WMo2Si6 (C222, orthorhombic) by DFT-r2SCAN => volume 13.3 Å³ per atom
MgCdPb2O4 (P4mm), at 4 GPa by DFT (LDA) => volume 15.0 Å³ per atom
CrMoO6, sheet, -0.5% biaxial strain in its plane by DFT-HSE06 => calculated band gap 2.45 eV
C15 ZrFe2 (Fd-3m) by revPBE => volume 14.8 Å³ per atom [measured: volume 14.83 Å³/atom (diffraction)]
Ba2BiNbO6 (P4/mmm), at 12 GPa by PW91 => calculated band gap 0.00 eV [measured: Ba2BiNbO6 (double perovskite, R-3): band gap 2.8 eV (film, 300 K, UV-vis-NIR absorption)]
As2PBr (P3m1, trigonal) by PBE+D3(BJ) => volume 21.3 Å³ per atom
brookite (TiO2) by optB88-vdW => calculated smallest direct gap 2.350 eV [measured: band gap 3.0 eV (brookite)]
TiTaCV (R3m, rhombohedral) by MACE-MPA-0 (machine-learned potential) => formation energy -0.29 eV per atom
SrAl2TiO6 (R32, rhombohedral) by DFT-PBEsol => hole mass (harmonic mean over directions) 1.333 m_e
TaNbAsP (Imm2, orthorhombic) by DFT-PBE => formation energy -0.80 eV per atom
Pb2HfNbO6 (P4/mmm, tetragonal), +0.75% biaxial strain parallel to (001) by optB88-vdW (remark: doubtful) => energy relative to the unstrained cell 1.808 meV/atom
FeCoB2 (P21/m), +1.5% uniaxial strain along [001] by MACE-MPA-0 (machine-learned potential) => energy relative to the unstrained cell 1.268 meV/atom, uniaxial stress, positive in tension 3.442 GPa